1. ZrMoCN (P31m): DFT (LDA) electronic density of states near the Fermi level (within about 0.4 eV) 0.456 states/eV per atom
2. CaSiN<sub>2</sub> (I-42d), under an applied pressure of 15 GPa: hybrid DFT (HSE06) calculated minimum direct energy gap 5.649 eV [experiment: CaSiN2 (Pbca) at ambient pressure: optical gap 4.5 eV (at an unstated temperature, by diffuse reflectance)]
3. NaInO<sub>2</sub> (R-3m): CAM-B3LYP calculated minimum direct energy gap 6.676 eV [experiment: band gap 3.9 eV (rhombohedral delafossite, powder, diffuse reflectance spectroscopy)]
4. InAlPBi (Pmc2<sub>1</sub>): optB88-vdW electronic density of states near the Fermi level (within about 0.2 eV) 0.049 states/eV per atom
5. LaTaN<sub>2</sub>O (Pmc2<sub>1</sub>): DFT (r2SCAN) volume per atom 13.3 Å³ per atom
6. TiZn2Sb (I-4m2): DFT (PBEsol) electronic density of states near the Fermi level (within about 0.2 eV) 0.492 states/eV per atom, Fermi velocity averaged over the Fermi surface 3.893 10⁵ m/s, isotropic shear modulus μ (Hill approximation) 64.96 GPa, polycrystalline Young's modulus (Hill) 161.4 GPa, second-order elastic constant C<sub>11</sub> 170.2 GPa, second-order elastic constant C<sub>12</sub> 89.85 GPa
7. HfSe2 (R-3m): r2SCAN+rVV10 ρ<sub>calc</sub> 7.202 g cm⁻³, average distance from each atom to its closest neighbor 2.669 Å, a-axis lattice constant 3.754 Å, lattice constant c 19.07 Å, average Hf-site bond length (6 nearest neighbors) 2.669 Å [experiment: HfSe2 (P-3m1): density 7.46 g/cm³]
8. CaZnSi (P4/nmm): vdW-DF3-opt1 volume per atom 19.8 Å³ per atom